Calculated properties

Calculations on ordered AlP0.25Sb0.75 in Pmm2 with DFT (PBEsol) yield a density ρ of 3.901 g cm⁻³, a mean nearest-neighbour distance of 2.526 angstrom, a unit-cell edge length a of 4.237 angstrom, a b lattice parameter of 8.492 angstrom, a unit-cell edge length c of 5.965 angstrom and an average distance from the Al site to its 4 nearest neighbors of 2.597 angstrom.

Calculations on CdMnBi2 in P4/nmm with DFT (PBEsol) (remark: not the ground state) yield a density ρ of 10.17 g cm⁻³, a mean nearest-neighbour distance of 2.973 angstrom, a unit-cell edge length a of 4.539 angstrom, a unit-cell edge length c of 9.277 angstrom and an average distance from the Cd site to its 12 nearest neighbors of 3.244 angstrom.

With DFT (PBE), we obtain for ordered Hg0.5Mg0.5S in P3m1 a density ρ of 4.805 g cm⁻³, a mean nearest-neighbour distance of 2.505 angstrom, a unit-cell edge length a of 4.147 angstrom, a unit-cell edge length c of 6.707 angstrom and an average distance from the Mg site to its 4 nearest neighbors of 2.488 angstrom.

With DFT-LDA, we obtain for MnSe2 in Pa-3 a density ρ of 7.458 g cm⁻³, a mean nearest-neighbour distance of 2.376 angstrom, a unit-cell edge length a of 5.745 angstrom and an average distance from the Mn site to its 6 nearest neighbors of 2.376 angstrom.

Measurements on MnCoP (Pnma) find a = 5.947, b = 3.504, c = 6.726 Å (diffraction, on the paper's own axes). Calculations on MnCoP in Pnma with DFT-LDA yield a density ρ of 7.690 g cm⁻³, a mean nearest-neighbour distance of 2.197 angstrom, a unit-cell edge length a of 5.644 angstrom, a b lattice parameter of 3.400 angstrom, a unit-cell edge length c of 6.519 angstrom and an average distance from the Co site to its 12 nearest neighbors of 2.450 angstrom.

Calculations on Zr2HfCN2 in I4/mmm with DFT (PBE) yield a density ρ of 9.033 g cm⁻³, a mean nearest-neighbour distance of 2.294 angstrom, a unit-cell edge length a of 3.260 angstrom, a unit-cell edge length c of 13.87 angstrom and an average distance from the Zr site to its 6 nearest neighbors of 2.308 angstrom.

Calculations on Lu2Ga2AlN5 in I4mm with DFT (PBE) yield a density ρ of 8.617 g cm⁻³, a mean nearest-neighbour distance of 2.039 angstrom, a unit-cell edge length a of 3.247 angstrom, a unit-cell edge length c of 21.43 angstrom and an average distance from the Lu site to its 6 nearest neighbors of 2.306 angstrom.

With DFT (PBE), we obtain for L12 Ni3Fe (-1% biaxial strain in the (001) plane) a density ρ of 8.739 g cm⁻³, a mean nearest-neighbour distance of 2.481 angstrom, a shortest Ni–neighbor distance in the first coordination shell of 2.481 angstrom, a longest Ni–neighbour distance in the first coordination sphere of 2.506 angstrom and a perpendicular strain ε⊥ along the (001) normal of 1.065 %.

Calculations on Ga2SeS in P-6m2 with rev-vdW-DF2 yield a density ρ of 4.459 g cm⁻³, a mean nearest-neighbour distance of 2.413 angstrom, a unit-cell edge length a of 3.695 angstrom, a unit-cell edge length c of 15.78 angstrom and an average distance from the Ga site to its 4 nearest neighbors of 2.425 angstrom.

Measurements on CuSO4 (chalcocyanite, Pnma) find a density of 3.902 g/cm³ (synthetic, from X-ray cell). With DFT (PBE), we obtain for CuSO4 in F-43m a density ρ of 2.146 g cm⁻³, a mean nearest-neighbour distance of 1.559 angstrom, a unit-cell edge length a of 7.905 angstrom and an average distance from the Cu site to its 4 nearest neighbors of 1.940 angstrom.

With PBE+D3(BJ), we obtain for GaB3N2P2 in Pmm2 a density ρ of 2.932 g cm⁻³, a mean nearest-neighbour distance of 1.615 angstrom, a unit-cell edge length a of 3.033 angstrom, a unit-cell edge length c of 5.352 angstrom and an average distance from the Ga site to its 2 nearest neighbors of 1.777 angstrom.

Calculations on NbZrSn2O8 in P-4m2 with DFT (PBEsol) yield a density ρ of 6.777 g cm⁻³, a mean nearest-neighbour distance of 2.042 angstrom, a unit-cell edge length a of 3.563 angstrom, a unit-cell edge length c of 10.61 angstrom and an average distance from the Sn site to its 4 nearest neighbors of 2.066 angstrom.

Calculations on ordered CdS0.25Se0.625Te0.125 in Pm with rev-vdW-DF2 yield a density ρ of 6.635 g cm⁻³, a mean nearest-neighbour distance of 2.745 angstrom, a unit-cell edge length a of 8.119 angstrom, a b lattice parameter of 4.015 angstrom, a unit-cell edge length c of 11.41 angstrom and a lattice parameter β (conventional cell) of 90.28 °.

With DFT (PBE), we obtain for ordered Sc0.5Al0.5N in R-3m a density ρ of 4.159 g cm⁻³, a mean nearest-neighbour distance of 2.127 angstrom, a unit-cell edge length a of 3.055 angstrom, a unit-cell edge length c of 14.81 angstrom and an average distance from the Al site to its 6 nearest neighbors of 2.100 angstrom.

With DFT (PBE), we obtain for Hf2ZrNbO8 in Pmm2 a density ρ of 8.280 g cm⁻³, a mean nearest-neighbour distance of 2.061 angstrom, a unit-cell edge length a of 3.592 angstrom, a b lattice parameter of 3.592 angstrom, a unit-cell edge length c of 10.40 angstrom and an average distance from the Nb site to its 4 nearest neighbors of 2.045 angstrom.

With DFT (PBE), we obtain for K4CrPtF12 in R-3m a density ρ of 3.487 g cm⁻³, a mean nearest-neighbour distance of 2.142 angstrom, a unit-cell edge length a of 5.961 angstrom and an average distance from the Cr site to its 6 nearest neighbors of 1.844 angstrom.